Pt3Pa (space group Pm-3m) by DFT (r2SCAN) -> formation energy -0.9 eV per atom
V4HfO6 (space group Pnma) by hybrid DFT (HSE06) -> calculated band gap 3.4 eV
RuFeO4 (space group P21/c) by hybrid DFT (HSE06) -> calculated smallest direct gap 1.67 eV
Bi2Se3 (space group P21/m) by hybrid DFT (HSE06) -> calculated band gap 1.4 eV [expt.: Bi2Se3 (trigonal layered, R-3m): band gap 0.2 eV (optical measurement)]
NaFe4N4 (space group R-3m) by r2SCAN+DMFT at 600 K with a fixed double counting, paramagnetic -> charge gap of the paramagnetic DMFT solution 0.0 eV, largest instantaneous local magnetic moment along one axis from DMFT 2.05 μ_B, largest persistent on-site moment along one axis in the paramagnetic DMFT solution 0.75 μ_B
ScCoPdSn (space group P4/nmm) by DFT (PBEsol) -> bulk modulus K 146 GPa
Ca3NbO5 (space group C2/m) by hybrid DFT (HSE06) -> cell volume per atom 14 Å³ per atom
Y4Sc5Zr2Rh9B16 (space group P6/mmm) by DFT (PBEsol) -> bulk modulus K 191 GPa
Sn6ZnTi (space group Pbcm) by DFT (r2SCAN) -> cell volume per atom 25 Å³ per atom
ZrCrSe3F (space group P3m1) by r2SCAN+rVV10 -> cell volume per atom 20 Å³ per atom
TaInN (space group Cmc21) by DFT (r2SCAN) -> cell volume per atom 16 Å³ per atom
BaNiC (space group P21/m) by DFT (r2SCAN) (remark: the magnetic order is undecided) -> largest local moment 0.05 μ_B, net magnetization 0.03 T, Fermi-level spin polarization magnitude 6 %
InZn2Co (space group P21) by DFT (r2SCAN) -> largest local moment 1.78 μ_B, net magnetization 0.28 T, Fermi-level spin polarization magnitude 23 %, energy of the lowest non-ferromagnetic order relative to the ferromagnetic state 4 meV per magnetic atom
Ga2MoAs4 (space group I-4) by DFT (r2SCAN) -> density 5.27 g/cc, cohesive energy per atom 3.16 eV per atom, electronic density of states at the Fermi level N(EF) 0.294 per eV per atom
Ti2CuO5 (space group C2/c) by the RPA on the spins' coupling (on r2SCAN+U's orbitals) -> E_AFM − EFM (RPA) -10 meV per magnetic atom, exchange coupling J through a single anion (RPA) -4.9 meV
Ir2MnO5 (space group C2/m) by r2SCAN+U -> cell volume per atom 11 Å³ per atom